Computed values

YTiPt6 (P4/mmm, no. 123), sheared by +2.25% between the [110] and [001] axes by HSE06 => calculated band gap 0.00 eV
HfTaSnTe6 (P3m1, no. 156), uniaxial [11-20] strain of +3% by HSE06+D3(BJ) => calculated band gap 0.00 eV
LaTaN2O (Fmmm, no. 69), +0.75% (001) biaxial strain by PBE0 => calculated band gap 2.25 eV [lab value: unstrained LaTaN2O (phase not stated): optical gap 2.0 eV (powder, diffuse reflectance onset)]
PdAu5Cu4 (Cmmm, no. 65) by LDA => calculated band gap 0.00 eV
Sr2HgPBi (P2_1/m, no. 11) by HISS => calculated band gap 0.38 eV
HgZn4S3Se2 (Imm2, no. 44) by RS-DDH => calculated band gap 1.89 eV
MgAuSb (F-43m, no. 216), +2% (001) biaxial strain by GW (G0W0@PBEsol) => calculated band gap 0.00 eV
C7H11NO5 (P-1, no. 2), uniaxial [010] strain of +1% by vdW-DF3-opt2 => calculated band gap 2.72 eV
In5Ga2NSb6 (R3m, no. 160) by r²SCAN => calculated band gap 0.00 eV
Ga5AlP4Sb2 (Pmm2, no. 25) by LDA => calculated band gap 0.27 eV
AlCl3 (R-3, no. 148), at the lattice parameters of CoCl3 by rev-vdW-DF2+SOC => calculated band gap 5.21 eV
Ta2Ir5RuGe4 (I4/mmm), +2.4% biaxial strain in the (001) plane, other dimensions held by HSE06 => calculated band gap 0.00 eV
IrF4 (Fdd2), at 5 GPa by HSE06 => calculated band gap 1.70 eV
NbPt2Al (Fm-3m) by PBEsol => calculated band gap 0.00 eV
Re3Se2Te4 (P-6m2, no. 187) by rev-vdW-DF2 => calculated band gap 0.00 eV
CrIr3 (Cmcm, no. 63) by HSE06 => calculated band gap 0.00 eV
YZnGa2 (P4/nmm, no. 129) by PBEsol => calculated band gap 0.00 eV
rhombohedral PbZrO3 (R3c, no. 161) by TASK => calculated band gap 4.55 eV
Hf3Ge2 (P4/mbm, no. 127), sheared by +2.25% between the [001] and [110] axes by HSE06 => calculated band gap 0.00 eV [lab value: unstrained Hf3Ge2 (P4/mbm): band gap 0 eV (metallic, no gap)]
MnCo2Ge (Fm-3m, no. 225), +2% (111) biaxial strain by HSE06 => calculated band gap 0.00 eV [lab value: unstrained MnCo2Ge (L21 Heusler, Fm-3m): band gap 0 eV (metallic, no gap)]
AuAgS4 (P2/c, no. 13), +2% (001) biaxial strain by r²SCAN => calculated band gap 0.51 eV
In4GaB2P7 (Imm2, no. 44), +2% (010) biaxial strain by HSE12 => calculated band gap 1.33 eV
Ba2Sc2O5 (P4/mmm, no. 123), at p = 3 GPa by HSE06 => calculated band gap 3.02 eV
CaK2Se2 (P-3m1, no. 164) by HSE06 => calculated band gap 2.97 eV